DFT results

formula, symmetry, system, theory, remark, result, expt.
Si2GeO6, C2, -3% biaxial strain parallel to (001), vdW-DF2, doubtful, harmonic mean of the directional hole effective masses 2.598 m0, -
Sn2CoAg5, Pmm2, at a pressure of 2.5 GPa, PBE, -, lattice constant a 4.674 Å; b 5.765 Å; lattice constant c 5.297 Å; density ρ 9.721 g/cc; average nearest-neighbor distance ⟨d_NN⟩ 2.805 Å; average distance from the Ag site to its 12 nearest neighbors 2.943 Å, -
AgCoO2, P4/mmm, at 4 GPa, PBE, not the ground state, net spin moment 0.76 μB per atom, -
TaVO5, Pm, at 12 GPa, LDA, -, volume 10.6 A^3/atom, TaVO5 (Pnma) at ambient pressure: volume 16.19 Å³/atom (diffraction)
Ga2In4P3As3, Cm, +1.5% biaxial strain parallel to (001), LDA, -, energy difference ΔE with respect to the unstrained lattice 4.598 meV atom⁻¹; mean in-plane normal stress in the tension-positive convention 2.038 GPa, -
PtZnF6, R-3m, -, GLLB-SC, -, theoretical band-gap energy 4.34 eV, -
LiInTe2, R-3m, -, PBE+D3, doubtful, average DOS within approximately ±0.2 eV of the Fermi level 0.218 states/eV per atom, -
WSe3 (tungsten triselenide), P4/nmm, -, PBE, doubtful: it includes the strain energy of another functional's geometry, formation energy 0.17 eV per atom, -
InB5As6, Amm2, at a pressure of 3 GPa, GFN1-xTB (tight binding), doubtful: it relaxed to a cell whose proportions differ from the given one's by over 8%, average DOS within approximately ±0.4 eV of the Fermi level 0.147 states/eV per atom, -
ThPt2Si2, I4/mmm, -3.6% biaxial strain in the (100) plane, PBEsol, -, average DOS within approximately ±0.2 eV of the Fermi level 0.445 states/eV per atom; energy difference ΔE with respect to the unstrained lattice 47.34 meV atom⁻¹; mean in-plane normal stress in the tension-positive convention -12.57 GPa, -
NiPdGeSi, Pmc21, +2.4% uniaxial deformation along [100], PET-OMat-S (machine-learned potential), -, "energy difference ΔE with respect to the unstrained lattice 1.101 meV atom⁻¹; uniaxial stress (+ tensile, − compressive) 1.118 GPa", -
ReTiS3Se, -, ultrathin sheet, rVV10, -, average DOS within approximately ±0.2 eV of the Fermi level 0.326 states/eV per atom, -
gamma-titanium monohydride, P42/mmc, -2.4% biaxial strain parallel to (001), PBEsol, without LO-TO splitting, top zone-centre optical mode 1510 cm⁻¹, -
Ti2HfN3, C2/m, "ordered, space group C2/m", PET-OMat-S (machine-learned potential), -, formation energy -1.78 eV per atom, -
ScLa, P4/mmm, +1% biaxial strain parallel to (001), PBEsol, -, volume 28.8 A^3/atom, -
ReWS4, P-6m2, at a pressure of 1.5 GPa, PW91, -, theoretical band-gap energy 0.00 eV, -
Re2NiBa4O12, R3m, -, PBE+U, -, net spin moment 0.10 μB per atom, -
Pb2Si2CGe3, Pm, -, r²SCAN, -, average distance from the Pb site to its first coordination shell 2.377 Å, -
TiZr2NbSi4, Pmm2, -, LAK, -, theoretical band-gap energy 0.00 eV, -
NbVS4, P-6m2, -, optB86b-vdW, -, average DOS within approximately ±0.2 eV of the Fermi level 0.660 states/eV per atom; maximum local spin moment 0.899 Bohr magnetons, -
TiTaO4, P-421m, -1.5% biaxial strain in the (001) plane, MACE-MPA-0 (machine-learned potential), -, volume 11.3 A^3/atom, -
Sb3InSe2Te4, -, "ultrathin sheet, in-plane uniaxial ε = +0.75%, ⊥ shortest lattice translation", HSE06@PBE, doubtful, ionization energy 5.17 eV, -
Ru2SrBaO6, P4/mmm, -1% biaxial strain parallel to (100), PBEsol, doubtful, net spin moment 0.32 μB per atom, -
NbWMo, Fmm2, -, PBEsol, -, volume 16.1 A^3/atom, -
zincblende gallium nitride, F-43m, +1% uniaxial deformation along [111], PBE0@PBE, -, theoretical minimum direct band gap 3.575 eV, "unstrained GaN (zincblende, F-43m): band gap 3.28 eV (0 K)"
HgS (mercury sulfide), P63mc, -, Stillinger-Weber (force field), -, volume 25.1 A^3/atom, HgS (F-43m): volume 25.05 Å³/atom (diffraction)
IrPdGe, P63/mmc, at a pressure of 16 GPa, PBEsol, -, volume 13.5 A^3/atom, -
GeSb2Se4, -, ultrathin sheet, HSE06@PBE, "doubtful: the step to a band edge, which was taken from another method's bands, may not hold here", ionization energy 5.78 eV, -
TiTaCoAl3, Amm2, +2.25% biaxial strain in the (010) plane, vdW-DF-cx, -, volume 15.1 A^3/atom, -
InGaTe2, I222, -, PBE, doubtful: it includes the strain energy of another functional's geometry, formation energy -0.25 eV per atom, -
SbB2N3, P3m1, -, rev-vdW-DF2, -, formation energy -0.01 eV per atom, -
Ru3ZrC, Pm-3m, at a pressure of 4 GPa, PBE, -, average DOS within approximately ±0.2 eV of the Fermi level 0.287 states/eV per atom, -